| compound | space group | system | theory | remark | result | experiment |
|---|---|---|---|---|---|---|
| Br₄KRb₂Tl | P2/m, no. 10 | - | PET-OMat-S (machine-learned potential) | - | E_form -1.65 eV per atom | - |
| GeO₄Ti | Cmmm, no. 65 | -0.75% [001] uniaxial strain | HSE | - | calculated lowest direct bandgap 2.901 eV | - |
| Cl₆LuRb₃ | R-3, no. 148 | - | SevenNet-0 (machine-learned potential) | - | E_form -2.22 eV per atom | - |
| AsBaIrO₆ | P312, no. 149 | - | GGA-PBEsol | - | E_form -1.58 eV per atom | - |
| beta-GaS | P63/mmc | +3.38% shear strain between [1-100] and [11-20] | SG4 | - | calculated energy gap 1.53 eV | unstrained GaS (2H beta layered hexagonal, P63/mmc): band gap = 2.58 eV (300 K, optical absorption) |
| Cl₄KO₂RbRu | I-4m2, no. 119 | - | r²SCAN | - | maximum phonon frequency at Γ (simulation cell) 910.9 cm-1 | - |
| ordered In₀.₂₅Al₀.₇₅P₀.₅Sb₀.₅ | P3m1, no. 156 | - | PET-OMat-S (machine-learned potential) | - | polycrystalline shear modulus in the Voigt-Reuss-Hill approximation 30.42 GPa; modulus of elasticity (Hill average) 77.29 GPa; C11 98.97 GPa; C12 39.75 GPa; C13 27.26 GPa; C33 119.3 GPa | - |
| rhombohedral tricalcium silicate | - | +1% [0001] uniaxial strain | PET-MAD-S 1.6+D3(BJ) (machine-learned potential) | - | V/N 13.5 Å³ per atom | unstrained Ca3SiO5 (R3m): volume = 13.10 Å³/atom (diffraction) |
| CaK₂S₄Ti | P2/m, no. 10 | - | PET-OMat-S (machine-learned potential) | - | V/N 24.0 Å³ per atom | - |
| BRh₂RuSc | P4/mmm, no. 123 | - | OFR2 | - | E_form -0.59 eV per atom | - |
| Al₂AsInP₂ | I-4m2, no. 119 | -1.2% [110] uniaxial strain | GGA-PBEsol | - | lowest zone-center optical phonon frequency (negative if imaginary) 76.88 cm-1; κ_l,avg (300 K) 25.12 W m-1 K-1; phonon thermal conductivity κ_ph in the plane normal to c at 300 K 28.71 W m-1 K-1; Tr(κ_L)/3 at 300 K with zero isotopic mass variance 25.19 W m-1 K-1 | - |
| CdLaMgSc | F-43m, no. 216 | - | r²SCAN | without LO-TO splitting | highest optical phonon frequency at Γ 211 cm-1 | - |
| AsITe | P2₁/m, no. 11 | - | HSE06+D3(BJ) | - | V/N 30.4 Å³ per atom | - |
| Nb₂Ru₃Sc | P4/mmm, no. 123 | - | LDA | - | calculated energy gap 0.00 eV | - |
| LiCuHfBr6 | R3 | +1.5% shear strain between [1-100] and [0001] | r2SCAN+D3(BJ) | - | calculated lowest direct bandgap 2.263 eV | - |
| AlBP₂ | R3m, no. 160 | +1% [0001] uniaxial strain | GGA-PBEsol | - | lowest zone-center optical phonon frequency (negative if imaginary) 132.4 cm-1; κ_l,avg (300 K) 62.30 W m-1 K-1; phonon thermal conductivity κ_ph in the plane normal to c at 300 K 63.12 W m-1 K-1; lattice thermal conductivity in the c direction at 300 K 60.66 W m-1 K-1; Tr(κ_L)/3 at 300 K with zero isotopic mass variance 63.23 W m-1 K-1 | - |